Compound, Symmetry, Case, Theory, Remark, Result, measured
In₅Al₂As₄P₃, No. 160, sheared by +4.5% between the [11̄00] and [0001] axes, r2SCAN, -, E_strain 5.004 meV atom⁻¹; stress in shear 1.403 GPa, -
TiW, No. 139, -, HISS, -, calculated VBM–CBM gap 0.0 eV, -
MoWO6, Cmm2, -, PBE0, doubtful: the cell and its end members may not have kept one structure, "E_mix (ref. WO₃ and MoO₃, both P4̄21m) 4.673 meV atom⁻¹", -
Mo₂N, No. 166, under 8 GPa pressure, LDA, -, N(E) within ~0.2 eV of EF 0.545 states/eV per atom; avg. Fermi velocity vF 4.339 10⁵ m/s, -
Nb2Ta4Mo3, P-3m1, -, PBEsol, -, N(E) within ~0.2 eV of EF 0.872 states/eV per atom, -
ScNb₂Mn₃, No. 123, under 8 GPa pressure, r2SCAN-L, "doubtful: the cells may be in different spin or electronic states, so their differences needn't come from the stated change", N(E) within ~0.2 eV of EF 0.826 states/eV per atom; spin polarisation near the Fermi level -63.13 %; maximum spin magnetic moment on a single atom 0.683 Bohr magnetons, -
Ag₂MnPbSe₄, No. 121, -, HSE06, -, atomic volume 28 Å³ per atom, -
L10 CoPt, -, -, LDA, -, N(E) within ~0.2 eV of EF 1.200 states/eV per atom; avg. Fermi velocity vF 3.859 10⁵ m/s; spin polarisation near the Fermi level -44.45 %; maximum spin magnetic moment on a single atom 1.671 Bohr magnetons, "ordered moment = 1.7 μB (for Co, on a powder)"
chalcopyrite AgGaS2, I-42d, +0.75% uniaxial strain along [001], PBEsol, -, "E_strain 0.135 meV atom⁻¹; uniaxial stress (+ tensile, − compressive) 0.278 GPa", -
WAgNi4, F-43m, -, mBEEF, -, ΔEf 0.2 eV atom⁻¹, -
LuNi₄Au, No. 216, -, PET-OMat-S (machine-learned potential), -, ΔEf -0.4 eV atom⁻¹, -
YScSe2, R3m, -, mBEEF, -, ΔEf -1.8 eV atom⁻¹, -